Computed values

tetragonal HgRbCsTe (space group P4_222, No. 93) by DFT-r2SCAN => V/N 43 Å3/atom
orthorhombic PbGe2Si5 (space group Pmm2, No. 25) by DFT-r2SCAN => V/N 23 Å3/atom
orthorhombic Co2IrNb (space group Amm2, No. 38), ε_[010] = -2%, uniaxial by DFT-PBEsol => V/N 13 Å3/atom
Ag3AlGa2S6 (space group P31m), P31m order with 67% unlike pairs by SevenNet-l3i5 (machine-learned potential) => V/N 19 Å3/atom
trigonal ReHfS2Se2 (space group P-3m1, No. 164) by DFT (LDA) => V/N 20 Å3/atom
tetragonal Ag5ZrMg4 (space group P4/mmm, No. 123), +0.5% (110) biaxial strain by DFT-r2SCAN => V/N 18 Å3/atom
orthorhombic In5Ni (space group Pmma, No. 51) by MACE-MPA-0 (machine-learned potential) => V/N 23 Å3/atom
hexagonal Co3V (space group P6_3/mmc, No. 194), -3% (10-10) biaxial strain by MACE-MPA-0 (machine-learned potential) => V/N 11 Å3/atom [measured: unstrained Co3V (P6/mmm): volume = 11.21 Å³/atom (diffraction)]
hexagonal SnAgSr (space group P-6m2, No. 187) by DFT-r2SCAN => V/N 28 Å3/atom
monoclinic ZnSnSeTe (space group Cc, No. 9) by DFT-PBEsol => V/N 27 Å3/atom
YTe (space group P-6m2) by SCAN => V/N 29 Å3/atom [measured: YTe (Fm-3m): volume = 28.30 Å³/atom (diffraction)]
monoclinic ordered Hf0.5Ti0.5TaO4 (space group P2/m, No. 10) by MACE-MPA-0 (machine-learned potential) => V/N 12 Å3/atom
Cu3FePdNi3 (space group P4mm) by DFT-HSE06 (remark: doubtful: the cell isn't fully relaxed) => V/N 13 Å3/atom
monoclinic ZrTeSe4 (space group C2/m, No. 12) by r²SCAN+D3(BJ) => V/N 27 Å3/atom
orthorhombic RhCu3Y2B4C2 (space group C222, No. 21) by DFT-r2SCAN => V/N 12 Å3/atom
tetragonal SrKAs (space group P4/nmm, No. 129) by LAK => V/N 38 Å3/atom